First-principles data

DFT-r2SCAN predicts that IrCr₂ in Fd3̄m has a mass density of 13.50 g/cm^3, an energy above the convex hull of competing phases of 212 meV per atom, a cohesive energy per atom of 4.65 eV per atom and a density of states at the Fermi level of 0.63 per eV per atom.
DFT-r2SCAN predicts that AlMg₂CuSe₄ in I4̄2m has a compression modulus of 58 GPa.
DFT-r2SCAN gives rocksalt titanium(IV) carbide (element: C) an average C 1s screening shift of -1.39 eV.
DFT-r2SCAN gives Cu₂KS₃ in Cmcm a compression modulus of 33 GPa.
DFT-HSE06 gives YBO3 in Pnma a calculated direct band gap of 6.56 eV, a mass density of 4.59 g/cm^3 and an energy above the convex hull of competing phases of 83 meV per atom.
a photovoltaic cell's simulation (drift-diffusion, with HSE06's gap and AMSET on r2SCAN's bands) gives corundum-type diindium trioxide (light: lamp, lifetime: 1, gap: HSE06, bands: semilocal) a power conversion efficiency under lamp illumination of 0.475 %, a PV cell open circuit voltage under lamp irradiation of 1.48 V, a short-circuit current density Jsc normalized to lamp irradiance of 5 mA/W and a PV cell fill factor in lamplight of 61 %.
DFT-r2SCAN predicts that RuZnLaSrO₆ in Pc has a largest atomic magnetic moment of 1.56 μ_B, a μ0M of 0.00 T and an energy by which FM order is favored over the best competing order of -15 meV per magnetic atom.
DFT-r2SCAN gives the (110) face of Zn₉Ni₂Ba in I4₁/amd (NM calculation) a γ_surf of 1.03 J/m^2.
DFT-r2SCAN gives BiTi₃ in Cmcm a formation enthalpy of -0.15 eV per atom.
G₀W₀@r2SCAN predicts that Na₃SbO₄ (trisodium antimonate) in P2/c has a calculated Eg,dir − Eg (G0W0, no excitonic effects) of 0.00 eV.
DFT-r2SCAN gives the (110) face of AgLi₂F₅ in C2/m (remark: perhaps lowered by a distortion) a γ_surf of 0.14 J/m^2.
DFT-r2SCAN gives zircon-type yttrium(III) phosphate a compression modulus of 149 GPa. When YPO4 (I41/amd) is measured, the bulk modulus is 132 GPa (zircon, ultrasound).
DFT-r2SCAN gives cubic calcium difluoride a mass density of 3.22 g/cm^3, an energy above the convex hull of competing phases of -1359 meV per atom and a cohesive energy per atom of 5.53 eV per atom. Experiment gives it a density of 3.18 g/cm³ (cubic, 293 K) and a cohesive energy of 1549 kJ/mol, or 5.351 eV per atom (atomization energy of the solid, per formula unit).
classical Monte Carlo in a field (on HSE06's couplings and r2SCAN's moments) gives Cr₂MgSe₄ in Fd3̄m a peak volumetric MCE entropy change (ΔB = 5 T) of 22.4 mJ/(cm³ K) and a maximum magnetic entropy change for a field change of 5 T of 4.7 J/(kg K).
DFT-PBEsol gives ScLaGe in I4/mmm a compression modulus of 63 GPa.
r2SCAN+rVV10 predicts that SrLiP in P6₃/mmc has a volume per atom of 22.0 Å^3/atom.
a test of r2SCAN+U's magnetic order (no splitting calculated) predicts that CrNa₄O₅ in P1 (remark: not an altermagnet) has a HSE06 mean altermagnetic band splitting of 0.000 eV.
DFT-r2SCAN gives Zr6Co23 in Fm-3m a volume per atom of 13.1 Å^3/atom. In the lab, Zr6Co23 (Fm-3m) shows a volume of 13.17 Å³/atom (diffraction).
DFT-r2SCAN predicts that orthorhombic β-lithium aluminium oxide has a formation enthalpy of -2.96 eV per atom. As measured, LiAlO2 (P41212) has a formation enthalpy of -1190 kJ/mol, or -3.08 eV/atom (298 K, Kubaschewski's thermochemical tables).
r2SCAN+DMFT at 600 K with a fixed double counting, paramagnetic gives Mn₅GeB₂ in I4/mcm a gap in the paramagnetic DMFT spectral function of 0.0 eV and a long-time local moment from DMFT of 1.58 μ_B.
DFT-r2SCAN gives Y(NO3)3 in P21/c a net spin moment of 0.00 Bohr magnetons per atom.
r2SCAN+rVV10 gives SnHgTl₂Se₄ in I4̄2m a mass density of 7.76 g/cm^3, an energy above the convex hull of competing phases of -14 meV per atom and a cohesive energy per atom of 2.90 eV per atom. Experiment gives it a density of 7.7871 g/cm³ (tetragonal, X-ray density).
DFT-r2SCAN predicts that the (112̄0) face of Fe₄ThB in P6/mmm has a work function Φ of 3.71 eV.
r2SCAN0 predicts that RbBaP₃O₉·3H₂O in P1̄ has a volume per atom of 12.5 Å^3/atom.